DFT results

InTaPI in #156 was studied in rev-vdW-DF2, where its density of states within about 0.2 eV of the Fermi energy equals 0.569 states/eV per atom and its average vF equals 2.670 10⁵ m/s.
Measurements on TaSe2 (P63/mmc) find a work function of 5.5 eV (film, 4 layers, in-situ ultraviolet photoemission). Within optB88-vdW, a freestanding sheet of tantalum diselenide in #194 (4 layers) is found to have a vacuum work function of 5.6 eV.
NbTaLiNaO6 in #146 was studied in SCAN (remark: doubtful: it includes the strain energy of another functional's geometry), where its E_f equals -2.9 eV atom⁻¹.
A neutral C interstitial in ω-Zr in P6/mmm (36-atom cell, from the pure elements) was studied in r²SCAN (remark: doubtful: it includes the strain energy of another functional's geometry), where its formation enthalpy equals -1.8 eV.
the ordered CdS0.5Se0.5(11-20) surface in #166 (6.0 Å film) was studied in GGA-PBE, where its surface formation energy equals 0.6 J m-2.
Within r²SCAN, TiTaAl4 in Amm2 is found to have an a-axis length of 3.981 Å, a lattice parameter b of 3.909 Å and a c of 12.16 Å.
L12 PtFe3 in #221 was studied in DFT-LDA (remark: doubtful: it includes the strain energy of another functional's geometry), where its E_f equals 0.0 eV atom⁻¹.
Within GGA-PBE, an As_{S} center in a sheet of germanium monosulfide (1 in 16) is found to have an a-axis length of 3.720 Å, a lattice parameter b of 4.239 Å, a thickness d from the bottommost to the topmost atom of 2.831 Å, an average distance from the dopant site to its 3 nearest neighbors of 2.618 Å and a relative change in area per atom of -2.684 %.
Within rev-vdW-DF2, C substituting for N (site 4 of 4) in SbBN2 in P3m1 (1 in 16) is found to have a density of states within about 0.4 eV of the Fermi energy of 0.129 states/eV per atom.
Within GGA-PBEsol, a Co_{Al} (q = 0) center (site 1 of 2) in Al4NiPt2Co in #38 (under +1.5% of biaxial strain in the (001) plane (on the ordered crystal's own axes), 32-atom cell, from the pure elements) is found to have a formation enthalpy of 1.7 eV.
Within GGA-PBE, a Zr_{Hf} (q = 0) center in ZrHfSr2O6 in #127 (40-atom cell) is found to have an average displacement of first-nearest-neighbor atoms away from the defect site of 0.014 Å and a maximum host-atom displacement Δr_max of 0.022 Å.
The (110) surface of half-Heusler ScNiSb in F-43m (8.5 Å film) was studied in r²SCAN, where its average nearest-neighbor distance equals 2.530 Å, its separation of the film's two opposite outermost atomic planes equals 6.731 Å and its shortest interatomic contact equals 2.422 Å.
A freestanding sheet of HfSSe in #11 (1 layer) was studied in rev-vdW-DF2, where its CBM depth below vacuum equals 5.2 eV.
A (11-20) film of CoPdNi (about 8 Å thick, with In for the outermost Pd) was studied in r²SCAN, where its vacuum work function equals 4.3 eV.
A F_{O} center (site 2 of 4) in La2Na2Si3O10 in #139 (5% F) was studied in r²SCAN (remark: doubtful), where its theoretical largest spacing between adjacent energy levels near the Fermi level equals 2.884 eV.
A sheet of NbWN2I2 in Cm (1 layer) was studied in PBE+D3(BJ) (remark: doubtful: the cells may differ in a second way, such as a distortion that only some of them made, so their differences needn't come from the stated change), where its energy of cleavage equals 0.1 J m-2.
the NbZrHfN3(110) surface in #107 (4.5 Å film) was studied in GGA-PBEsol, where its surface formation energy equals 1.6 J m-2.
Within r²SCAN, the Mg2CaSb2(10-11) surface in #164 (14.2 Å film) is found to have a VBM depth below vacuum of 5.1 eV.
Within PW91, Al4Ga2As2PSb3 in #6 is found to have a harmonic mean of the directional hole effective masses of 0.164 m_0.
Within GGA-PBE, a Te_{P} (q = 0) center (next to 4 Ti and 2 Zr) in a sheet of ZrTiPTe2 (20-atom cell) is found to have a vacuum work function of 4.9 eV.
SnGe3Se2Te2 in #6 was studied in GLLB-SC, where its CBM effective mass equals 0.23 m_0.
A Na_{Hf} center (site 3 of 4) in IrTi2ZrHf4Si8 in #6 (25% Na) was studied in GGA-PBEsol, where its density of states within about 0.4 eV of the Fermi energy equals 0.392 states/eV per atom.
MoW2Si6 in #21 was studied in PET-OMat-S (machine-learned potential), where its cell volume per atom equals 14 Å³/atom.
A Ta_{Sc} center in rocksalt scandium mononitride (1 in 16) was studied in GGA-PBE, where its a-axis length equals 4.496 Å, its average distance from the dopant site to its 6 nearest neighbors equals 2.167 Å and its lattice volume change on a per-atom basis equals -0.984 %.
A freestanding sheet of HAlO2 in #36 (2 layers) was studied in r²SCAN+rVV10, where its CBM depth below vacuum equals 0.9 eV.
A neutral As interstitial in CuPt-ordered Ga2AsSb in R3m (28-atom cell, from the pure elements) was studied in PBE+D3 (remark: doubtful: it includes the strain energy of another functional's geometry), where its formation enthalpy equals 2.7 eV.
the NbTiGe2Si2(100) surface in #5 (4.3 Å film) was studied in MACE-MPA-0 (machine-learned potential), where its surface formation energy equals 1.4 J m-2.
The (010) surface of Ga3AlP2As2 in Cm (4.0 Å film) was studied in GGA-PBE, where its surface formation energy equals 0.5 J m-2.
the ordered Hf0.5Ti0.5N(100) surface in #129 (9.4 Å film) was studied in GGA-PBE, where its average nearest-neighbor distance equals 2.099 Å, its separation of the film's two opposite outermost atomic planes equals 7.812 Å and its shortest interatomic contact equals 2.005 Å.
As measured, AlN (P63mc) has an electron affinity of 1.9 eV. Within DFT-LDA, the 2H-aluminum nitride(10-10) surface (8.1 Å film) is found to have a CBM depth below vacuum of 3.4 eV.
Within GGA-PBEsol, an Ag_{Mg} center in SnZnMgGeO6 in #146 (1 in 4) is found to have an a-axis length of 5.170 Å, a c of 13.98 Å, an average distance from the dopant site to its 6 nearest neighbors of 2.248 Å and a lattice volume change on a per-atom basis of 2.104 %.
the norsethite MgBaC2O6(11-20) surface in #166 (5.1 Å film) was studied in GGA-PBE, where its VBM depth below vacuum equals 6.4 eV.